Simulation summary

Q: What does DFT-r2SCAN give for Ac2Te3S2 (#65)?
A: The shear modulus of elasticity is 23 GPa and the E is 57 GPa.

Task: estimate the r2SCAN+rVV10 result for Ta4As3 (#12).
Answer: hyperbolic bandwidth 0.00 eV, CIELAB chroma 3, L* value 74, red–green coordinate a* 1, b* (yellowness/blueness) 3 and minimum plasma frequency over polarization directions 1.79 eV

Q: What does DFT-r2SCAN give for HfTaMoTc (F-43m)?
A: The shear modulus of elasticity is 77 GPa and the E is 207 GPa.

Q: What does DFT-r2SCAN give for BaO (#194) (remark: without LO-TO splitting)?
A: The highest-frequency Γ mode without LO–TO splitting is 252 cm-1.
Experiment gives BaO (Fm-3m) a highest zone-centre phonon of 146 cm⁻¹ (infrared TO mode).

Task: estimate the r2SCAN+U result for La7Mo7O30 (#148).
Answer: heat of formation -2.84 eV per atom

Task: estimate the DFT-r2SCAN result for Cu7Ni4Ti2VO14 (#12).
Answer: shear modulus of elasticity 48 GPa and E 131 GPa

Q: What does DFT-r2SCAN give for BaSn2P2 (#166) (no spin)?
A: The heat of formation is -0.59 eV per atom.

Task: estimate the r2SCAN+rVV10 result for 2H-WS2.
Answer: density 7.48 g cm⁻³, formation energy with respect to competing phases 6 meV atom⁻¹ and E_coh per atom 5.76 eV per atom
As measured, WS2 (P63/mmc) has a density of 7.7325 g/cm³ (molybdenite, 299 K, X-ray diffraction) and a cohesive energy of 5.71 eV per atom (heats of formation).